Simulation summary

1. rhombohedral LaAlO3 in R-3c: PBEsol lattice constant a 5.353 Å, lattice constant c 13.04 Å, density 6.583 g/cm³, mean distance to the nearest neighbour 2.016 Å; vs experiment: a = 3.793 Å (perovskite, pseudocubic lattice parameter), density 6.51 g/cm³ (pseudocubic perovskite, single crystal, 298 K)
2. tetragonal lead mercury zinc telluride (PbHgZnTe3) in I4mm, at a pressure of 2 GPa: r²SCAN lattice constant a 4.322 Å, lattice constant c 17.98 Å, density 8.464 g/cm³, mean distance to the nearest neighbour 2.900 Å, shortest distance from Te to its first shell of neighbours 2.753 Å, longest distance from Te to its first shell of neighbours 3.197 Å
3. monoclinic Mg-Rh-Ni compound MgRh6Ni in C2/m: PBEsol lattice constant a 8.449 Å, lattice constant b 3.772 Å, lattice constant c 7.570 Å, density 10.79 g/cm³, mean distance to the nearest neighbour 2.630 Å, β of the conventional cell 116.6 °
4. monoclinic CaFeOSe in P2_1: HSE06 lattice constant a 3.898 Å, lattice constant b 5.947 Å, lattice constant c 6.932 Å, density 4.112 g/cm³, mean distance to the nearest neighbour 2.185 Å, β of the conventional cell 106.3 °
5. trigonal lithium samarium palladium phosphide (LiSmPd2P2) in P-3m1, under uniaxial strain of -2.4% in the [1-100] direction: PBEsol lattice constant a 4.037 Å, lattice constant c 6.638 Å, density 7.529 g/cm³, mean distance to the nearest neighbour 2.502 Å, shortest distance from Pd to its first shell of neighbours 2.375 Å, longest distance from Pd to its first shell of neighbours 2.582 Å
6. triclinic ordered Sr0.25Ca1.75Ni in P1, +4.5% biaxial strain parallel to (100): r²SCAN lattice constant a 7.303 Å, lattice constant b 7.585 Å, lattice constant c 8.169 Å, density 2.634 g/cm³, mean distance to the nearest neighbour 2.711 Å, shortest distance from Ni to its first shell of neighbours 2.286 Å
7. tetragonal Ta-Mn compound Ta5Mn3 in P4/mmm, under uniaxial strain of +0.75% in the [001] direction: r²SCAN lattice constant a 3.075 Å, lattice constant c 12.90 Å, density 14.56 g/cm³, mean distance to the nearest neighbour 2.652 Å, shortest distance from Ta to its first shell of neighbours 2.649 Å, longest distance from Ta to its first shell of neighbours 3.405 Å
8. tetragonal Hf-Cd-Al compound Hf5Cd4Al in P4/mmm: r²SCAN lattice constant a 3.031 Å, lattice constant c 22.10 Å, density 11.20 g/cm³, mean distance to the nearest neighbour 2.998 Å, shortest distance from Al to its first shell of neighbours 2.922 Å, longest distance from Al to its first shell of neighbours 3.031 Å
9. monoclinic Ni-Au-In compound Ni4AuIn in C2/m, at a pressure of 7.5 GPa: r²SCAN lattice constant a 8.488 Å, lattice constant b 3.465 Å, lattice constant c 5.422 Å, density 12.00 g/cm³, mean distance to the nearest neighbour 2.525 Å, shortest distance from Au to its first shell of neighbours 2.598 Å
10. monoclinic C2H4O2SSe in Pc: HSE06+D3 lattice constant a 5.693 Å, lattice constant b 5.405 Å, lattice constant c 8.842 Å, density 2.380 g/cm³, mean distance to the nearest neighbour 1.278 Å, β of the conventional cell 118.7 °; vs experiment: a = 5.62, b = 5.429 Å (single crystal, 173 K, single-crystal X-ray diffraction, on the paper's own axes)
11. orthorhombic lead magnesium mercury telluride (Pb3MgHg2Te6) in Cmmm, at a pressure of 8 GPa: r²SCAN lattice constant a 6.067 Å, lattice constant b 17.94 Å, lattice constant c 6.079 Å, density 9.097 g/cm³, mean distance to the nearest neighbour 2.935 Å, shortest distance from Te to its first shell of neighbours 2.798 Å
12. rhombohedral InGa6P3Sb4 in R3m: r²SCAN lattice constant a 4.174 Å, lattice constant c 72.04 Å, density 5.101 g/cm³, mean distance to the nearest neighbour 2.509 Å
13. monoclinic strontium tin ruthenium oxide (Sr2SnRuO6) in C2/m: r²SCAN lattice constant a 9.791 Å, lattice constant b 5.619 Å, lattice constant c 5.711 Å, density 6.359 g/cm³, mean distance to the nearest neighbour 2.104 Å, β of the conventional cell 125.3 °
14. Si2H2Cl4 in P21/c, at 4 GPa: HSE06+D3 lattice constant a 6.706 Å, lattice constant b 5.956 Å, lattice constant c 7.801 Å, density 2.216 g/cm³, mean distance to the nearest neighbour 1.747 Å, shortest distance from Si to its first shell of neighbours 1.463 Å
15. orthorhombic Co-Ni-Al compound Co5NiAl6 in Cmmm: r²SCAN lattice constant a 4.003 Å, lattice constant b 12.01 Å, lattice constant c 5.651 Å, density 6.299 g/cm³, mean distance to the nearest neighbour 2.444 Å
16. rhombohedral silver indium sulfide in R-3m, at a pressure of 16 GPa: HSE06 lattice constant a 3.618 Å, lattice constant c 18.25 Å, density 6.908 g/cm³, mean distance to the nearest neighbour 2.566 Å, shortest distance from S to its first shell of neighbours 2.547 Å, longest distance from S to its first shell of neighbours 2.621 Å; vs experiment: AgInS2 (chalcopyrite, I-42d) at ambient pressure: density 4.97 g/cm³; AgInS2 (R-3m) at ambient pressure: a = 3.76, c = 19.364 Å (diffraction)